Computed values

crystal; space group; case; method; remark; result; experiment
Zr2PdGe2; P4/mbm; neutral B interstitial, 30-atom cell; PBEsol; -; D(E) averaged from about 0.4 eV below to about 0.4 eV above EF 0.410 states/eV per atom; -
orthorhombic Sr2Au3CuGa4; C222; neutral interstitial copper, 30-atom cell, from the pure elements; r²SCAN; -; ΔEf 1.0 eV; -
tetragonal iron hemiboride; I4/mcm; aluminum dopant on a boron site, 1 in 8; HSE06; -; "D(E) averaged from about 0.4 eV below to about 0.4 eV above EF 0.296 states/eV per atom; spin polarisation near the Fermi level -20.48 %; highest spin moment of any atom 2.931 μB"; -
monoclinic In3AlGa2P6; Cm; -; HSE06; doubtful: it includes the strain energy of another functional's geometry; mixing energy relative to InGaP2 and InAlP2 in the Cm structure 0.154 meV per atom; -
tetragonal Pt6GaGe; I-42m; neutral gallium vacancy, 32-atom cell, from the pure elements; r²SCAN; -; ΔEf 2.7 eV; -
wurtzite cadmium(II) telluride; P63mc; -; r²SCAN; -; theoretical band gap Eg 1.2 eV; CdTe (P63mc): band gap 1.47 eV (film, UV-Vis absorption)
tetragonal Hf2CrSi2; P4/mbm; -; PBEsol; -; formation enthalpy -0.7 eV per atom; -
trigonal HfZr3Se6Te2; P3m1; chlorine dopant on a selenium site (site 2 of 6), 1 in 24; r²SCAN+D3(BJ); -; "unit-cell edge length a 3.817 Å; unit cell dimension c 25.38 Å; average distance from the dopant site to its 3 nearest neighbors 2.682 Å; ΔV/V (per-atom volumes) -0.378 %"; -
Si3CGe2; P3m1; neutral Ge vacancy (site 1 of 2), 24-atom cell, from the pure elements; rSCAN; doubtful: it includes the strain energy of another functional's geometry; ΔEf 2.5 eV; -
tetragonal NiIn5; I4/mcm; germanium dopant on an indium site (10-fold site), 1 in 20; r²SCAN; doubtful; D(E) averaged from about 0.4 eV below to about 0.4 eV above EF 0.315 states/eV per atom; -
cubic tin(IV) oxide; Pa-3; zinc dopant on a tin site, 1 in 16; r²SCAN; -; ΔE_sub 5.0 eV; -
orthorhombic HBiSe2O6; Cmc21; neutral bismuth antisite on the selenium site (site 2 of 2), 60-atom cell; LC-ωPBE; doubtful; theoretical widest band gap in the vicinity of the Fermi level 5.741 eV; -
orthorhombic Ta4Pd; Fmmm; (001)-oriented surface, 11.1 Å film; r²SCAN; -; "⟨dNN⟩ 2.754 Å; geometric slab thickness excluding atomic radii 8.656 Å; minimum nearest-neighbour distance 2.744 Å"; -
rhombohedral Fe2CoNi; R3m; (11-20)-oriented surface, 6.2 Å film; EAM (force field); doubtful: the cells may differ in a second way, such as a distortion that only some of them made, so their differences needn't come from the stated change; γ_surf 1.9 J/m^2; -
θ-tantalum(III) nitride; P-6m2; (11-20)-oriented surface, 8.8 Å film; r²SCAN+rVV10; -; D(E) averaged from about 0.2 eV below to about 0.2 eV above EF 0.488 states/eV per atom; -
rhombohedral ScHCl; R-3m; -; HSE12s; -; D(E) averaged from about 0.4 eV below to about 0.4 eV above EF 0.186 states/eV per atom; -
Sc2SnN; P63/mmc; -; MS-B86bl; doubtful: it includes the strain energy of another functional's geometry; formation enthalpy -1.3 eV per atom; -
cubic Sc2RhZn; Fm-3m; (110)-oriented surface, 11.5 Å film; r²SCAN+rVV10; doubtful; D(E) averaged from about 0.2 eV below to about 0.2 eV above EF 0.660 states/eV per atom; -
Ni2GaP; -; (010) film, about 8 Å thick (on the ordered crystal's own axes); HSE06; -; workfunction 4.8 eV; -
tetragonal In4TiVF2Cl8; I4/mmm; -; PBEsol; -; formation enthalpy -1.4 eV per atom; -
rhombohedral Nb3N2; R-3c; (10-11)-oriented surface, 6.5 Å film; PBEsol; -; D(E) averaged from about 0.2 eV below to about 0.2 eV above EF 0.633 states/eV per atom; -
monoclinic TiVW4N6; Pm; oxygen dopant on a nitrogen site (site 4 of 6), 1 in 12; LDA; doubtful: it includes the strain energy of another functional's geometry; ΔE_sub 0.2 eV; -
rhombohedral Sn3S4Se2; R3; sheet, 2 layers; rVV10; doubtful; E_vac − E_CBM 5.4 eV; -
cubic Y6Al2C; Fm-3m; (111)-oriented surface, 5.5 Å film; r²SCAN; -; D(E) averaged from about 0.2 eV below to about 0.2 eV above EF 1.235 states/eV per atom; -